## Ag3 Sc2 (space group I4/mmm, #139)
r2SCAN meta-GGA results
volume: 19.1 Å3/atom

## Al3 Ga2 Zr1 (space group C2/c, #15)
DFT (PBEsol) results
volume: 16.8 Å3/atom

## Fe9PtPd2 (space group P-3m1)
MACE-MPA-0 (machine-learned potential) results
volume: 13.0 Å3/atom

## MoP (space group Pnma)
DFT (PBEsol) results
volume: 14.2 Å3/atom
experiment: MoP (P-6m2): volume = 14.35 Å³/atom (diffraction)

## Al1 Ga1 Mg1 S2 Se2 (space group P1, #1)
PET-OMAD-S (machine-learned potential) results
volume: 23.3 Å3/atom

## Ba2Cu2PAs (space group Amm2)
PET-MAD-S 1.6 (machine-learned potential) results
volume: 24.2 Å3/atom

## S1 Sc6 Se5 (space group C2/m, #12)
SevenNet-l3i5 (machine-learned potential) results
volume: 20.2 Å3/atom

## Al2 Ca1 Se4 (space group I422, #97)
DFT (PBEsol) results
volume: 24.3 Å3/atom

## rutile WO2 (space group P42/mnm)
r²SCAN+SOC results
volume: 11.0 Å3/atom
experiment: WO2 (P21/c): volume = 11.09 Å³/atom (diffraction)

## Al3 Ni2 V1 (space group P4/mmm, #123)
MACE-MPA-0 (machine-learned potential) results
volume: 12.7 Å3/atom

## Ga4 In2 S3 Te3 (space group Cm, #8)
PET-OMat-S+D3(BJ) (machine-learned potential) results
volume: 26.5 Å3/atom

## cubic perovskite strontium metasilicate
SevenNet-l3i5 (machine-learned potential) results
volume: 10.1 Å3/atom
experiment: SrSiO3 (C2/c): volume = 14.87 Å³/atom (293 K, diffraction)

## Al2 Mg1 Pd2 (space group P1̄, #2)
r2SCAN meta-GGA results
volume: 16.1 Å3/atom

## YbCr2Si2 (space group I4/mmm)
DFT (PBEsol) results
volume: 14.9 Å3/atom

## Co2Ni3 (space group I4/mmm)
DFT (PBEsol) results
volume: 10.4 Å3/atom

## Sc2Pd3Au4 (space group C2/m)
DFT (PBEsol) results
volume: 16.4 Å3/atom